When hexagonal Hf2NZn [P63/mmc] (under 3 GPa pressure) is calculated with r2SCAN meta-GGA (remark: without LO-TO splitting), the top zone-centre optical mode is 554 cm⁻¹.
We ran optB88-vdW on rock-salt PbSe [Fm-3m] (+3.6% shear strain between [001] and [110]) (remark: without LO-TO splitting) and found that its top zone-centre optical mode is 51 cm⁻¹. When unstrained PbSe (Fm-3m) is measured, the zone-centre TO phonon is 44 cm⁻¹ (300 K).
When ilmenite nickel titanium trioxide (uniaxially strained by -0.5% along [0001]) is calculated with rigid-ion Morse (force field) (remark: not the ground state; without LO-TO splitting), the top zone-centre optical mode is 806 cm⁻¹. When unstrained NiTiO3 (R-3) is measured, the highest zone-centre phonon is 705 cm⁻¹ (powder, Raman spectroscopy).
When rhombohedral Al3Co4La [R-3m] is calculated with r2SCAN meta-GGA (remark: without LO-TO splitting), the top zone-centre optical mode is 400 cm⁻¹.